Calculated properties

Formula	Symmetry	Case	Theory	Remark	Result	lab value
GeSi₂O₆	C222, #21	P = 3 GPa	PBE0	-	calculated smallest direct gap 7.253 eV	-
HfGeSi₂O₈	P3m1, #156	-	HSE	-	calculated smallest direct gap 5.856 eV	-
Zn₃SeTe₂	Imm2, #44	-	HSE	-	calculated smallest direct gap 2.124 eV	-
Pb₃SnS₂Se₂	Pmmm, #47	-	HSEsol	-	calculated smallest direct gap 0.243 eV	-
NiPS₃	C2/m, #12	-0.5% (001) biaxial strain	HSE	-	calculated smallest direct gap 2.957 eV; largest spin moment on one atom 1.458 μB	unstrained NiPS3 (C2/m): band gap = 1.6 eV; unstrained NiPS3 (monoclinic layered honeycomb, C2/m): ordered moment = 1.05 μB (for Ni, quoted from earlier experiment)
CaAgAs	P6₃/mmc, #194	same cell size and shape as CaAuAs	HSE	-	calculated smallest direct gap 0.432 eV	-
GeSi₅	P3m1, #156	-	HSE	-	calculated smallest direct gap 2.190 eV	-
ordered Na₀.₅K₀.₅Ta₀.₅Nb₀.₅O₃	R3, #146	-	HSE06@PBE	-	calculated smallest direct gap 6.214 eV	-
CdZn₂O₃	Imm2, #44	-	GGA-PBEsol	doubtful: the gap is so narrow that the bands may be crossed or inverted	calculated smallest direct gap 0.054 eV	-
HfSn₂GeO₈	Pmmm, #47	-0.8% (100) biaxial strain	r²SCAN	-	calculated smallest direct gap 2.048 eV	-
Zn4S3Se	P3m1	at 1.5 GPa	HSE06@PBE	-	calculated smallest direct gap 2.820 eV	-
CdZnS2	R3m	-1.5% biaxial strain in the (10-10) plane	AM05	-	calculated smallest direct gap 1.308 eV	-